Crystal, Space group, System, Functional, Remark, Result, experimental value
chalcopyrite CdSiAs2, -, r²SCAN-relaxed geometry, r2SCAN0, -, calculated VBM–CBM gap 2.29 eV, band gap = 1.6 eV
barium yttrium copper oxide Ba2YCu3O7, Pmmm, -, BLYP, -, magnetization M 0.00 μ_B/atom, -
YNi2B2C, I4/mmm, -, GGA-PBEsol, -, magnetization M 0.00 μ_B/atom, -
rhombohedral B4C, -, -, HSE06 hybrid DFT, -, volume 7.3 Å3/atom, -
rutile TiO2, P42/mnm, -, revPBE+D3, -, bulk modulus B 219 GPa, bulk modulus = 216 GPa (rutile)
ScNi intermetallic, Pm-3m, -, DFT-LDA, -, ΔEf -0.53 eV atom⁻¹, "formation enthalpy = -89.4 kJ/mol (powder, direct synthesis calorimetry)"
rocksalt KCl, -, -, r2SCAN+D4, -, volume 30.8 Å3/atom, volume = 31.15 Å³/atom (diffraction)
L12 FePt3, Pm-3m, -, PBE+D3, in its own antiferromagnetic order, magnetization M 0.00 μ_B/atom, "FePt3 (disordered, Fm-3m): saturation moment per atom = 1 μB (disordered by plastic deformation, 24.9 at.% Fe)"
LuCd4O(BO3)3, Cm, -, r2SCAN meta-GGA, -, ΔEf -2.24 eV atom⁻¹, -
Bi2ZnB2O7, Pba2, -, SCAN, -, ΔEf -1.88 eV atom⁻¹, -
blythite (Mn5Si3O12), -, -, vdW-DF3-opt2, -, m_spin(Mn) 4.24 μ_B, -
Na2SO3, P-3, -, BLYP, -, cell length a 5.564 Å; lattice constant c 6.332 Å, "a = 5.45, c = 6.14 Å (G3_2)"
NbAu2 intermetallic, P6/mmm, -, optB86b-vdW, -, volume 17.2 Å3/atom, volume = 16.89 Å³/atom (diffraction)
anti-CdCl2-type Y2C, -, -, GGA-PBE, -, volume 23.0 Å3/atom, volume = 22.71 Å³/atom (diffraction)
B6O, R-3m, -, revTPSS, -, volume 7.3 Å3/atom, volume = 7.34 Å³/atom (diffraction)
Na2In2GeSe6, Cc, -, optB86b-vdW, -, ΔEf -0.67 eV atom⁻¹, -